Simulation summary

AuCuSb$_{2}$ (P-3m1); PBE (remark: without LO-TO splitting); top zone-centre optical mode: 183 cm-1
TiSn$_{3}$S$_{8}$ (R-3m); PET-OMat-S (machine-learned potential) (remark: without LO-TO splitting); top zone-centre optical mode: 317 cm-1
BC$_{2}$N (Pmm2); PBE+D3 (remark: without LO-TO splitting); top zone-centre optical mode: 1226 cm-1
BiTeBr (P6$_{3}$mc); rVV10 (remark: without LO-TO splitting); top zone-centre optical mode: 157 cm-1; vs lab value: BiTeBr (ambient-pressure layered phase, BiTeI type, P3m1): highest zone-centre phonon 152 cm⁻¹ (single crystal, 300 K, Raman spectroscopy)
MgZnO$_{2}$ (R-3m); PBEsol (remark: without LO-TO splitting); top zone-centre optical mode: 535 cm-1
NiSi (Pmmn), +1.5% biaxial strain in the (001) plane; PET-OMat-S (machine-learned potential) (remark: without LO-TO splitting); top zone-centre optical mode: 416 cm-1; vs lab value: NiSi (Pnma): highest zone-centre phonon 398 cm⁻¹ (film, Raman scattering at room temperature)
wurtzite LiF (P6$_{3}$mc), -2% biaxial strain in the (0001) plane; PBEsol (remark: without LO-TO splitting); top zone-centre optical mode: 560 cm-1; vs lab value: unstrained LiF (Fm-3m): highest zone-centre phonon 305.2 cm⁻¹
Ti4AlN5 (C2/m); MACE-MPA-0 (machine-learned potential) (remark: without LO-TO splitting); top zone-centre optical mode: 646 cm-1
Ba$_{3}$ZnP$_{2}$S (P4/mmm); PBE (remark: without LO-TO splitting); top zone-centre optical mode: 403 cm-1
wurtzite GaAs (P6$_{3}$mc), +3.6% uniaxial strain along [0001]; AM05 (remark: without LO-TO splitting); top zone-centre optical mode: 262 cm-1; vs lab value: GaAs (P63mc): highest zone-centre phonon 267 cm⁻¹ (nanostructure, Raman scattering at room temperature)
RbBr (Pm-3m); PBEsol+D3(BJ) (remark: without LO-TO splitting); top zone-centre optical mode: 91 cm-1; vs lab value: RbBr (Fm-3m): highest zone-centre phonon 88 cm⁻¹ (film, far-infrared transmission)
GaAl$_{2}$B$_{2}$As$_{5}$ (Imm2); r²SCAN (remark: without LO-TO splitting); top zone-centre optical mode: 614 cm-1
Cd2Hg2SeTe3 (Pm); SevenNet-0 (machine-learned potential) (remark: without LO-TO splitting); top zone-centre optical mode: 147 cm-1
ScCu$_{4}$Al$_{8}$ (I4/mmm); PET-MAD-S 1.6 (machine-learned potential) (remark: without LO-TO splitting); top zone-centre optical mode: 394 cm-1
Ga$_{2}$Al$_{3}$N$_{2}$As$_{3}$ (Cm); PET-OMat-S (machine-learned potential) (remark: without LO-TO splitting); top zone-centre optical mode: 652 cm-1
In$_{2}$AlP$_{3}$ (Imm2); PBEsol (remark: without LO-TO splitting); top zone-centre optical mode: 418 cm-1